Simulation summary

According to DFT (r2SCAN), L12 MnNi₃ has a maximum atomic magnetic moment μ_max of 3.54 Bohr magnetons, a J_s of 1.45 T, a magnitude of the spin polarization at the Fermi level of 30 % and an energy advantage of parallel spin alignment over the best alternative arrangement of 97 meV per magnetic atom. As measured, MnNi3 (Pm-3m) has an ordered moment of 3.18 μB (for Mn, ordered alloy, average Mn moment) and a saturation magnetisation of 1.09 T (0 K, atomically ordered, absolute saturation).
At the r2SCAN+rVV10 level, stannite-type CuZn₂InSe₄ shows an atomic volume of 23 Å3/atom.
According to r2SCAN+rVV10, the (310) facet of Zr₄TaN₄ (I4/m) has an E_vac − E_F of 2.7 eV.
According to the study of a defect (r2SCAN, against HSE06's band edges), interstitial lithium (Liᵢ) in WO₃ (tungstia) (P2₁/c) has a defect formation energy at mid-gap under the most favorable growth conditions of -1.15 eV and an interstitial E_f at E_F = E_g/2 (elemental chemical potential) of -3.87 eV.
According to hybrid DFT (HSE06), Ni₁₆ZrTi₇O₃₂ (P4̄3m) has a calculated energy band gap of 4.0 eV.
At the r2SCAN+rVV10 level, the (0001) facet of Pd₆Al (R3̄m) shows an E_vac − E_F of 4.9 eV.
According to DFT (r2SCAN), YFe₃ (R3̄m) has a K_0 of 109 GPa.
According to r2SCAN+rVV10, La₂MgAl₃ (R3̄m) has an atomic volume of 23 Å3/atom.
According to DFT (r2SCAN), La₂Ni₄CuGe₃ (P4̄m2) has a K_0 of 121 GPa.
According to DFT (r2SCAN), MgZr₂In₅ (P4/mmm) has an atomic volume of 22 Å3/atom.
At the G0W0 with spin-orbit coupling level, Sr₈Pt₇TiTe₈O₄₈ (P312) shows a calculated energy band gap of 4.5 eV.
According to an optimally tuned hybrid (PBE-based), hexagonal zinc telluride (P6₃mc) has an optimally tuned short-range exact-exchange fraction of 32.5 % and a position variance ⟨r²⟩ − ⟨r⟩² of the tuning Wannier function of 3.64 Å².
According to DFT (r2SCAN), Li₁₈AuTa₁₇O₃₆ (P3m1) has an enthalpy of formation of -2.5 eV atom⁻¹.
At the DFT (r2SCAN) level, interstitial C in ZnHfN2 (P3m1) shows a C binding energy (one added atom) of -4.24 eV, a volume change on inserting one C atom of 11.1 Å^3 and a change in total magnetization of the cell upon insertion of one C atom of 2 Bohr magnetons.
According to r2SCAN+rVV10, Sc₃SeS₂ (C2/m) has a theoretical density of 4.18 g cm⁻³, a decomposition energy (negative if stable) of 38 meV atom⁻¹, a cohesive energy E_c of 5.62 eV atom⁻¹ and a D(E_F) of 0.46 per eV per atom.
According to r2SCAN+rVV10, the (311̄) facet of ScSb₁₅Br₄₈ (Cm) (remark: perhaps lowered by a distortion) has a γ_surf of 0.2 J/m^2.
According to DFT (r2SCAN), Mg₂Te₃O₈ (C2/c) has a K_0 of 50 GPa.
According to DFT (r2SCAN), Nb₂Te (P4/nmm) has an enthalpy of formation of -0.3 eV atom⁻¹.
At the DFT (r2SCAN) level, Sr₃Ag₂In₉ (Immm) shows an atomic volume of 26 Å3/atom.
At the DFT (r2SCAN) level, La3MgN (Pm-3m) shows a magnetic moment of 0.0 Bohr magnetons per atom.
According to hybrid DFT (HSE06), TlAg₁₆Ga₇B₈Se₃₂ (I4̄) has an atomic volume of 22 Å3/atom.
According to DFT (r2SCAN), BaAu₂Ga₂ (Pnma) has a lowest antisite pair formation energy of 0.25 eV.
At the revTPSS level, Ni₂Zn₃Ge (Fd3̄m) shows a theoretical density of 8.38 g cm⁻³ and a D(E_F) of 0.32 per eV per atom. In the lab, Ni2Zn3Ge (Fd-3m) shows a density of 7.96 g/cm³ (Ni2SiZn3 type, X-ray density, X-ray diffraction).
According to r2SCAN+rVV10, the (011) facet of realgar (arsenic monosulfide) (P2₁/c) has a γ_surf of 0.2 J/m^2.
According to G0W0 with spin-orbit coupling, Be₂SnGeAs₄ (I4̄) has a calculated energy band gap of 1.4 eV.
According to r2SCAN, against HSE06's band edges, aluminum-site nickel (NiAl) in Ag₂Al₂SeS₃ (C2) has an acceptor level above the VBM of 1.23 eV and an ionization energy of the deepest defect level, measured from the nearer band edge of 1.23 eV.
According to r2SCAN+rVV10, Mg2ZnO3 (P-3m1) has a calculated direct band gap of 4.00 eV.
At the DFT (r2SCAN) level, Zr₅MnSb₂ (I4/mcm) shows a theoretical density of 7.27 g cm⁻³, a decomposition energy (negative if stable) of 4 meV atom⁻¹, a cohesive energy E_c of 5.19 eV atom⁻¹ and a D(E_F) of 0.62 per eV per atom.
At the DFT (r2SCAN) level, HoCu4Be (P-6m2) shows a theoretical density of 8.57 g cm⁻³, a decomposition energy (negative if stable) of 37 meV atom⁻¹ and a D(E_F) of 0.56 per eV per atom.
At the DFT (r2SCAN) level, Y4Rh9Si5 (R-3m) shows an atomic volume of 16 Å3/atom.
At the band alignment (HSE06, as a correction to r2SCAN) level, the (100) facet of Ti₃SnO₈ (Cmmm) (against: GaAs) (remark: about 0.5 eV more on a face of like energy) shows a HSE06 hole injection barrier from GaAs of 2.78 eV.
According to hybrid DFT (HSE06), BaSr4Ti5O15 (P4/mmm) has a bandgap calculated with spin–orbit coupling (SOC) of 3.31 eV, a theoretical density of 5.37 g cm⁻³ and a decomposition energy (negative if stable) of 3 meV atom⁻¹. In the lab, Ba0.2Sr0.8TiO3 (alloy, Pm-3m) shows a smallest direct gap of 3.63 eV (film, optical transmission). In the lab, Ba0.2Sr0.8TiO3 (alloy, cubic perovskite, Pm-3m) shows a density of 5.317 g/cm³ (ceramic, X-ray (theoretical) density from measured unit cell volume, X-ray diffraction).